DFT results

## BaCaCd4Sb4 (space group P2/m), +4.5% uniaxial strain along [010], other dimensions held
DFT (PBE) results
calculated band gap: 0.00 eV

## 4H-SnS2
PBE+D3(BJ)+SOC results
remark: doubtful: it includes the strain energy of another functional's geometry
structural energy difference relative to the Fd-3m form: -4.21 meV/atom

## Bi1 Li2 O6 V1 (space group R3)
PET-MAD-S 1.6+D3(BJ) (machine-learned potential) results
elastic modulus C44: 52.49 GPa
polycrystalline Poisson's ratio ν (Hill average): 0.273
longitudinal sound speed in the polycrystalline material: 5.704 km s⁻¹
vt (polycrystal): 3.188 km s⁻¹
θD from elastic constants: 488.1 K

## Co2 Ir1 Pt1 (space group I-4m2), +1% biaxial strain in the (100) plane
DFT (PBEsol) results
net magnetic moment μ: 0.78 Bohr magnetons per atom

## Cd2 La1 O6 Sb1 (space group R-3)
DFT (PBE) results
ΔHf: -1.74 eV/atom

## Ni1 O1, nanosheet, -2% biaxial strain in its plane
rigid-ion Morse (force field) results
E_strain: 18.70 meV/atom
mean normal membrane stress (tension positive): -3.971 N/m

## Nb1 S1 Se1, nanosheet
revPBE results
density of electronic states g(E) within roughly 0.2 eV on either side of the Fermi level: 0.948 states/eV per atom

## Ta2W2C3N (space group Fmm2), -3% biaxial strain in the (001) plane
rSCAN results
density of electronic states g(E) within roughly 0.2 eV on either side of the Fermi level: 0.339 states/eV per atom

## O4 Si1 Zr1 (space group I-4m2), -3.6% biaxial strain in the (001) plane
GW (G₀W₀@PBE) results
calculated band gap: 5.16 eV
expt.: unstrained O4 Si1 Zr1 (phase not stated): band gap 6.5 eV

## ordered Hf0.5Zr0.5WP2 (space group Pmm2), -2.25% biaxial strain in the (010) plane, other dimensions held
CHGNet 0.3.0 (machine-learned potential) results
E_strain: 21.02 meV/atom
mean biaxial stress (tension positive): -9.957 GPa

## Ge1 Te1, nanosheet
DFT (PBEsol) results
in-plane ⟨Y2D⟩: 50.18 N/m

## δ-TaN
DFT (r2SCAN) results
volume: 10.6 Å^3/atom
expt.: TaN (P6/mmm): volume 11.28 Å³/atom (diffraction)

## Cd1 Zr2 (space group I4/mmm)
TPSS results
density of electronic states g(E) within roughly 0.2 eV on either side of the Fermi level: 0.872 states/eV per atom
Fermi velocity averaged over the Fermi surface: 3.351 10⁵ m/s

## Ba1 Pb2 S3 (space group P-3m1)
DFT (PBEsol) results
bulk modulus B: 55 GPa

## O3 Sn1 Sr1 (space group Imma)
PET-MAD-S 1.6 (machine-learned potential) results
volume: 13.3 Å^3/atom
expt.: O3 Sn1 Sr1 (Pnma): volume 13.13 Å³/atom (diffraction)

## BaPbN2C2S2Cl2 (space group Pm), -1.6% uniaxial strain along [010]
HSE06@PBE results
calculated minimum direct band gap: 3.977 eV

## Pb1 Se1 Sn1 Te1 (space group P4/mmm)
DFT (PBE) results
softest optical mode frequency at q = 0 (negative if unstable): -81.25 cm^-1

## Ga1 Hg2 Ni3 (space group P4/mmm)
DFT (r2SCAN) results
density of electronic states g(E) within roughly 0.2 eV on either side of the Fermi level: 0.523 states/eV per atom

## Ir1 O6 Sr2 Ti1 (space group I4/m)
DFT (PBE) results
ΔHf: -2.39 eV/atom

## In5 N6 Sc1 (space group P31m)
r²SCAN+D3(BJ)-ATM results
effective mass of electrons: 0.15 m_e

## ordered In0.5Ga0.5P0.5Sb0.5 (space group R3m), -0.5% biaxial strain in the (0001) plane
PET-OMAD-S (machine-learned potential) results
remark: without LO-TO splitting
highest phonon wavenumber at q = 0 (without LO–TO splitting): 331 cm^-1

## Sn1 Ta1 Te4 (space group P2/m)
PBE+D3(BJ) results
average nearest-neighbor distance at the 6-coordinate Sn site: 3.007 Å

## Se5 Sn4 Zn1 (space group I4/mmm)
MACE-MPA-0 (machine-learned potential) results
volume: 27.6 Å^3/atom

## B1 C5 Hf3 Ta3 (space group Cm), +1.6% biaxial strain in the (001) plane, other dimensions held
DFT (r2SCAN) results
density of electronic states g(E) within roughly 0.4 eV on either side of the Fermi level: 0.249 states/eV per atom